{"formula": "Ge3Si7", "sg": "#44", "case": "+3% biaxial strain in the (001) plane", "xc": "GFN1-xTB (tight binding)", "volume [Å^3/atom]": 23}
{"formula": "YAlGe", "sg": "Cmcm", "xc": "MACE-MPA-0 (machine-learned potential)", "volume [Å^3/atom]": 20, "experimental value": "volume 20.31 Å³/atom (diffraction)"}
{"formula": "Hf4N3", "sg": "#139", "case": "+1% biaxial strain in the (001) plane", "xc": "SevenNet-l3i5 (machine-learned potential)", "volume [Å^3/atom]": 14}
{"formula": "ThTi2O6 (thorium titanate)", "sg": "#15", "case": "+1% uniaxial strain along [010]", "xc": "r²SCAN", "volume [Å^3/atom]": 12, "experimental value": "unstrained ThTi2O6 (C2/c): volume 12.11 Å³/atom (diffraction)"}
{"formula": "Cu2NF", "sg": "#115", "case": "+3% biaxial strain in the (001) plane", "xc": "PET-OMat-S (machine-learned potential)", "volume [Å^3/atom]": 12}
{"formula": "Ba2TiVS6", "sg": "#164", "case": "-2% biaxial strain in the (0001) plane", "xc": "PBE", "volume [Å^3/atom]": 22}
{"formula": "Co5B2P", "sg": "#140", "xc": "PBE", "volume [Å^3/atom]": 9}
{"formula": "CrHfCN", "sg": "#123", "xc": "PBEsol", "volume [Å^3/atom]": 10}
{"formula": "W7Co", "sg": "#229", "xc": "LAK", "remark": "doubtful", "volume [Å^3/atom]": 16}
{"formula": "Hf2Nb2CN3", "sg": "#139", "case": "at 10 GPa", "xc": "MACE-MPA-0 (machine-learned potential)", "volume [Å^3/atom]": 11}
{"formula": "HfMo2N3", "sg": "#71", "xc": "SevenNet-0 (machine-learned potential)", "volume [Å^3/atom]": 11}
{"formula": "Zn4S5F3", "sg": "#44", "xc": "PBE", "volume [Å^3/atom]": 19}
{"formula": "MgZn2O3", "sg": "P3m1", "case": "+2.4% biaxial strain in the (0001) plane", "xc": "rigid-ion Morse (force field)", "volume [Å^3/atom]": 12}
{"formula": "Hf2Zr2NbN5", "sg": "I4/mmm", "case": "+2% biaxial strain in the (110) plane", "xc": "PBE", "volume [Å^3/atom]": 12}
{"formula": "YbZnS2", "sg": "#166", "xc": "PBE", "volume [Å^3/atom]": 19}
{"formula": "dhcp cobalt", "sg": "#194", "xc": "PBE", "volume [Å^3/atom]": 11, "experimental value": "Co (Fm-3m): volume 11.13 Å³/atom (diffraction)"}
{"formula": "TlAlTi2S6", "sg": "#25", "xc": "PBE", "remark": "doubtful: it relaxed to a cell whose proportions differ from the given one's by over 8%", "volume [Å^3/atom]": 27}
{"formula": "SnSiO4", "sg": "Cmmm", "case": "+2% biaxial strain in the (010) plane", "xc": "PBE", "volume [Å^3/atom]": 11}
{"formula": "K2ClBr", "sg": "#166", "xc": "AM05", "volume [Å^3/atom]": 34}
{"formula": "SrMnOTe", "sg": "#63", "xc": "PBEsol", "volume [Å^3/atom]": 22}
{"formula": "ZrMoC2", "sg": "#123", "case": "+0.75% biaxial strain in the (001) plane", "xc": "r²SCAN", "volume [Å^3/atom]": 12}
{"formula": "B4NPAs2", "sg": "#111", "xc": "PET-OMat-S (machine-learned potential)", "volume [Å^3/atom]": 11}
{"formula": "BaCaHfTiO6", "sg": "#82", "case": "-3% biaxial strain in the (001) plane", "xc": "LDA", "volume [Å^3/atom]": 12}
{"formula": "Rb2CrF6", "sg": "#225", "case": "+3% biaxial strain in the (001) plane", "xc": "PBEsol", "volume [Å^3/atom]": 17, "experimental value": "unstrained Rb2CrF6 (Fm-3m): volume 17.20 Å³/atom (diffraction)"}
{"formula": "SiSn", "sg": "#119", "xc": "PBEsol", "volume [Å^3/atom]": 21}
{"formula": "RbInTe2", "sg": "#140", "xc": "PET-MAD-S 1.6 (machine-learned potential)", "volume [Å^3/atom]": 37}
{"formula": "NaMgNdHg", "sg": "F-43m", "case": "-1% uniaxial strain along [001]", "xc": "SevenNet-l3i5 (machine-learned potential)", "remark": "not the ground state", "volume [Å^3/atom]": 27}
{"formula": "ZnS", "sg": "P63mc", "xc": "PBEsol", "volume [Å^3/atom]": 19, "experimental value": "volume 19.78 Å³/atom (16-layer polytype, diffraction)"}
{"formula": "BaCoAlF7", "sg": "#15", "xc": "PBE+U", "volume [Å^3/atom]": 14}
{"formula": "InAlNSb", "sg": "#160", "case": "at 4 GPa", "xc": "PBEsol", "volume [Å^3/atom]": 20}
{"formula": "2H-BaMnO3", "sg": "P63/mmc", "xc": "SevenNet-0 (machine-learned potential)", "remark": "not the ground state", "volume [Å^3/atom]": 14, "experimental value": "volume 13.54 Å³/atom (diffraction)"}
{"formula": "hexagonal close-packed aluminum", "xc": "CHGNet 0.3.0 (machine-learned potential)", "volume [Å^3/atom]": 17, "experimental value": "Al (Fm-3m): volume 16.41 Å³/atom (diffraction)"}